PBEsol+D3(BJ) predicts that wurtzite InSb (remark: without LO-TO splitting) has an ω$_{max}$(Γ) of 189 cm⁻¹. As measured, InSb (zinc blende, F-43m) has a highest zone-centre phonon of 180 cm⁻¹ (Raman spectroscopy).

GFN1-xTB (tight binding) gives Mo$_3$NbS$_8$ (P$\bar{6}$m2, #187) (-1.5% [0001] uniaxial strain) (remark: doubtful: it relaxed to a cell whose proportions differ from the given one's by over 8%) an electronic DOS in a window of about ±0.4 eV centered on the Fermi energy of 0.229 states/eV per atom, a strain energy of 1.163 meV atom⁻¹ and a σ (uniaxial, tension positive) of -1.473 GPa.

GGA-PBE predicts that InYN$_2$ (P4/nmm, #129) (+0.8% [110] uniaxial strain) has a cell parameter a of 3.454 Å, a c-axis lattice parameter of 9.397 Å, a ρ of 6.865 g/cm3, a mean nearest-neighbour (NN) spacing of 2.302 Å, a d$_{min}$(In–first shell) of 2.241 Å and a longest In bond length in the first coordination shell of 2.454 Å.

GGA-PBE predicts that ordered In$_{0.2}$Ga$_{0.8}$As (Imm2, #44) (+2% biaxial strain parallel to (001)) has a cell parameter a of 4.208 Å, a lattice parameter b of 21.06 Å, a c-axis lattice parameter of 5.730 Å, a ρ of 5.025 g/cm3, a mean nearest-neighbour (NN) spacing of 2.524 Å and a d$_{min}$(In–first shell) of 2.643 Å.

LDA gives FeMgO$_2$ (P4/mmm, #123) (remark: doubtful: it includes the strain energy of another functional's geometry) an E$_f$ of -1.91 eV per atom.

non-SCC DFTB (tight binding) gives w-BN (P6$_3$mc, #186) (+1.5% [0001] uniaxial strain) a m$_e$* of 0.57 m₀.

WC predicts that GeSnO$_3$ (Pm$\bar{3}$m, #221) has a cell volume per atom of 12.8 Å³ per atom.

r²SCAN predicts that InSc$_5$N$_6$ (P2/m, #10) (+2% [010] uniaxial strain, lateral dimensions fixed) has a harmonic average of the effective mass of holes over crystal directions of 0.476 m₀, a strain energy of 5.979 meV atom⁻¹ and a σ (uniaxial, tension positive) of 8.093 GPa.

GGA-PBE gives a 2D sheet of CdCl$_2$ a conduction band minimum below the vacuum level of 4.23 eV.

r²SCAN predicts that Ni$_3$SSe$_2$ (Cmcm, #63) has an E$_f$ of -0.20 eV per atom.

rigid-ion Morse (force field) predicts that orthorhombic TiBaO$_3$ (-3% biaxial strain parallel to (010)) (remark: doubtful) has a strain energy of 26.54 meV atom⁻¹ and an average in-plane stress (tensile positive) of -11.57 GPa.

GGA-PBEsol predicts that AlGaSc$_2$O$_6$ (R3, #146) has a m$_e$* of 0.70 m₀.

SevenNet-l3i5 (machine-learned potential) predicts that In$_2$CO (R$\bar{3}$m, #166) has a lowest zone-centre optic mode frequency (negative when imaginary) of -101.5 cm⁻¹.

SCAN gives FeCo2Pt (C2/m) a cell volume per atom of 12.5 Å³ per atom.

MEAM (force field) gives wurtzite AlN (P63mc) (-0.8% uniaxial strain along [11-20]) a strain energy of 0.401 meV atom⁻¹ and a σ (uniaxial, tension positive) of -1.579 GPa.

PET-OMat-S (machine-learned potential) predicts that NbSiC2 (R3m) (remark: without LO-TO splitting) has an ω$_{max}$(Γ) of 703 cm⁻¹.